Calculated properties

Within r²SCAN, alpha-Ti in P6_3/mmc (at p = 16 GPa) is found to have a calculated band gap of 0.00 eV. As measured, Ti (P63/mmc) at ambient pressure has a band gap of 0 eV (a metal, no gap). Within r2SCAN0, rhombohedral ScLuBiAlO6 in R3 is found to have a calculated band gap of 4.71 eV. spinel Si3N4 was studied in r2SCAN+D3(BJ), where its calculated band gap equals 4.04 eV. When it is measured, the band gap is 5.05 eV. orthorhombic IrCo7 in Fmmm was studied in vdW-DF-cx, where its calculated band gap equals 0.00 eV. orthorhombic MgCuP in Pnma (+5.4% shear deformation between [001] and [010]) was studied in mBJ, where its calculated band gap equals 0.54 eV. Within PBE+D3(BJ), hexagonal VMoS4 in P-6m2 (with the lattice vectors of TaMoS4) is found to have a calculated band gap of 0.00 eV. Within HSE06@PBE, rhombohedral ordered In0.5Ga0.5S in R3m (with the lattice vectors of InGaSe2) is found to have a calculated band gap of 1.02 eV. Within PBEsol, tetragonal BaAl4 in I4/mmm (-0.75% uniaxial strain parallel to [001]) is found to have a calculated band gap of 0.00 eV. tetragonal ordered NaTa0.5Nb0.5O3 in P4/mmm was studied in GW (G0W0@PBE), where its calculated band gap equals 2.81 eV. cubic KNaSe in F-43m was studied in GW (G0W0@LDA), where its calculated band gap equals 3.37 eV. tetragonal Ag2In2SbF in P4mm (at p = 10 GPa) was studied in LDA, where its calculated band gap equals 0.00 eV. orthorhombic ordered Hf0.5Zr0.25Ti0.25O2 in Pmm2 was studied in HSEsol, where its calculated band gap equals 4.23 eV.